Calculated properties

WTiS3Te [#156] by DFT (LDA) (remark: doubtful: it includes the strain energy of another functional's geometry) -> formation energy per atom -0.96 eV atom⁻¹
KEuAu2Al2 [Cm] by DFT-PBE -> formation energy per atom -0.37 eV atom⁻¹
CoCuLaGe2 [#119] by DFT (LDA) (remark: doubtful: it includes the strain energy of another functional's geometry) -> formation energy per atom -0.55 eV atom⁻¹
ordered Sn0.25Si0.25Ge0.5 [#6], 56% unlike-species pairs, Pm ordering by DFT-PBE -> formation energy per atom 0.06 eV atom⁻¹
SnTiRu [#194] by DFT-PBE -> formation energy per atom -0.35 eV atom⁻¹
SnHfSi2O8 [#119] by DFT-PBEsol -> formation energy per atom -2.68 eV atom⁻¹
Ge3C [#160] by DFT-PBE -> formation energy per atom 0.56 eV atom⁻¹
In5NAs4 [#119] by PET-OMat-S (machine-learned potential) -> formation energy per atom -0.08 eV atom⁻¹
Cu2MnAs [#141] by DFT-PBE -> formation energy per atom -0.06 eV atom⁻¹
Hf3Pb3C4Ge2 [P3m1] by r2SCAN+rVV10 -> formation energy per atom 0.45 eV atom⁻¹
EuZn2CSe [P3m1] by DFT-PBE -> formation energy per atom -0.28 eV atom⁻¹
SnSi2Ge3 [#8], ordered Cm structure by DFT-PBEsol (remark: doubtful: it includes the strain energy of another functional's geometry) -> formation energy per atom 0.06 eV atom⁻¹
ordered Hf0.5Zr0.5O2 [#7] by WC (remark: doubtful: it includes the strain energy of another functional's geometry) -> formation energy per atom -3.55 eV atom⁻¹
AlMn2Y2Sb [#38] by RPBE (remark: doubtful: it includes the strain energy of another functional's geometry) -> formation energy per atom -0.31 eV atom⁻¹
Sn2FeNiSm [#119] by MACE-MPA-0 (machine-learned potential) -> formation energy per atom -0.29 eV atom⁻¹
ordered SnZr0.5Ti0.5O3 [#123] by PW91 (remark: doubtful: it includes the strain energy of another functional's geometry) -> formation energy per atom -2.28 eV atom⁻¹
AgMn3Li3O6 [#1] by PBE+U -> formation energy per atom -1.83 eV atom⁻¹
Mg2TiGeO6 [R3] by DFT-r2SCAN -> formation energy per atom -2.78 eV atom⁻¹
Pb2MnTaSi2 [#12] by DFT-PBEsol -> formation energy per atom 0.31 eV atom⁻¹
Ag8Ca3 [#229] by DFT-r2SCAN -> formation energy per atom -0.21 eV atom⁻¹
ordered AgIn0.5Ga0.5O2 [#10] by RPBE -> formation energy per atom -1.00 eV atom⁻¹
ZrAl2 [Fd-3m] by PET-MAD-S 1.6 (machine-learned potential) -> formation energy per atom -0.62 eV atom⁻¹ [experiment: ZrAl2 (P63/mmc): formation enthalpy -169 kJ/mol (give or take 0.023, at 298 K, by solution calorimetry)]
YFeSi [P4/nmm] by DFT-r2SCAN (remark: doubtful: it includes the strain energy of another functional's geometry) -> formation energy per atom -0.51 eV atom⁻¹
Sn8AuCo [#21] by DFT-r2SCAN -> formation energy per atom 0.03 eV atom⁻¹
GeHfO4 [#65] by MACE-MPA-0+D3(BJ) (machine-learned potential) -> formation energy per atom -2.75 eV atom⁻¹
BiSbSe2Te [R3m] by PBEsol+D3 -> formation energy per atom -0.26 eV atom⁻¹
Ta2LiAgO6 [#65] by DFT-PBEsol (remark: doubtful: it includes the strain energy of another functional's geometry) -> formation energy per atom -2.51 eV atom⁻¹
Si4Ge5C [#160] by DFT-PBEsol -> formation energy per atom 0.26 eV atom⁻¹
Ir3LaGeSi [#191] by DFT-PBEsol -> formation energy per atom -0.81 eV atom⁻¹
SnSi4C3Ge2 [#160] by rev-vdW-DF2 -> formation energy per atom 0.10 eV atom⁻¹
Nb4BPO2 [P-3m1] by SevenNet-l3i5 (machine-learned potential) -> formation energy per atom -0.94 eV atom⁻¹
TaZrSiGe [#6] by DFT-PBEsol -> formation energy per atom -0.60 eV atom⁻¹